Computed values

Experiment gives Y2O3 (Ia-3) a band gap of 5.6 eV (approximate). Y2O3 (yttrium oxide) (P21/m) was studied in LDA, where its calculated band gap equals 2.73 eV.
A two-dimensional (2D) nanosheet of W3S5Se (uniaxial strain of +1.5% parallel to the shortest primitive vector) was studied in r²SCAN, where its energy relative to the unstrained cell equals 2.781 meV/atom and its uniaxial stress, positive in tension equals 2.031 N/m.
As measured, MnPt (P4/mmm) has a volume of 13.79 Å³/atom (diffraction). Within GGA-PBE, CuAu-I-type platinum manganese is found to have a volume of 14.6 Å³ per atom.
Experimentally, unstrained MnS (F-43m) has a volume of 21.95 Å³/atom (diffraction). MnS (manganese sulfide) (R-3m) ((0001) biaxial strain, ε = -3.6%) was studied in GGA-PBEsol, where its volume equals 15.4 Å³ per atom.
Within r²SCAN, a two-dimensional (2D) nanosheet of WTaS3Te is found to have a density of states within about 0.2 eV of the Fermi level of 0.358 states/eV per atom.
Within GGA-PBEsol, ordered Ba0.5Ca0.5SnO3 (Amm2) (at the lattice parameters of BaCaTi2O6) is found to have a lowest optical phonon at the zone centre (negative if imaginary) of -95.19 cm⁻¹, a mean electronic relative permittivity of 4.238 and a long-wavelength refractive index (mean over directions) of 2.059.
Within GGA-PBEsol, lutetium yttrium aluminum oxide (LuYAl2O6) (R32) is found to have a mean electron mass of 1.29 electron masses.
tantalum vanadium boride (Ta3V3B8) (Cm) ((001) biaxial strain, ε = -2.4%) was studied in r²SCAN, where its volume equals 9.2 Å³ per atom.
Within PET-OMat-S (machine-learned potential), vacancy-ordered double perovskite cesium tin(IV) iodide ([111] axis strained uniaxially by -2%) is found to have an energy relative to the unstrained cell of 0.691 meV/atom and a uniaxial stress, positive in tension of -0.242 GPa.
La2Mn2O3Se2 (I4/mmm) ([100] axis strained uniaxially by -2%) was studied in LDA, where its net moment equals 0.00 μB per atom.
Ti3V3Sn5 (P63/mmc) was studied in GGA-PBE, where its energy of formation equals -0.12 eV per atom.
Within PBE+D3(BJ), potassium lanthanum iodide (K3LaI6) (Fm-3m) (at the lattice parameters of K3LaBr6) is found to have a calculated smallest direct gap of 3.265 eV.
Within GGA-PBEsol, YPdIn intermetallic (F-43m) is found to have a density of states within about 0.2 eV of the Fermi level of 1.434 states/eV per atom and a mean Fermi velocity of 2.661 10⁵ m/s.
Within GFN1-xTB (tight binding), Ga6AsN5 (P31m) ((0001) biaxial strain, ε = +1.6%) is found to have an energy relative to the unstrained cell of 4.075 meV/atom and a mean in-plane stress, positive in tension of 2.774 GPa.
B1 cesium fluoride (P = 4 GPa) was studied in GGA-PBEsol, where its hole mass (harmonic mean over directions) equals 1.486 m_e.
Within vdW-DF2, PbSi4CGe4 (R3m) (at 3 GPa) is found to have a volume of 22.4 Å³ per atom.
Within GGA-PBE, Ge2ZrTiO6 (P4/mmm) is found to have a calculated band gap of 1.11 eV.
Within r²SCAN, rubidium bismuth ruthenium oxide (RbBiRu2O6) (P4/mmm) (at the lattice parameters of KBiRu2O6) is found to have a density of states within about 0.2 eV of the Fermi level of 0.425 states/eV per atom.
Within GGA-PBE, a sheet of GeSb2Te4 is found to have an electron affinity of 4.17 eV.
Within GGA-PBE, TiNiGeSi (Pmn21) is found to have a density of states within about 0.2 eV of the Fermi level of 0.326 states/eV per atom.
Within GGA-PBEsol, NbC (niobium carbide) (P63/mmc) (at the lattice parameters of NbN) is found to have a lowest optical phonon at the zone centre (negative if imaginary) of -104.4 cm⁻¹.
hafnium tin sulfide (HfSn3S8) (Pmmm) was studied in SevenNet-l3i5 (machine-learned potential), where its energy of formation equals -0.40 eV per atom.
TiMoS2Se2 (P3m1) was studied in LAK, where its calculated band gap equals 0.00 eV.
NbMo2TaS8 (Imm2) was studied in PBE+D3(BJ), where its density of states within about 0.4 eV of the Fermi level equals 0.345 states/eV per atom.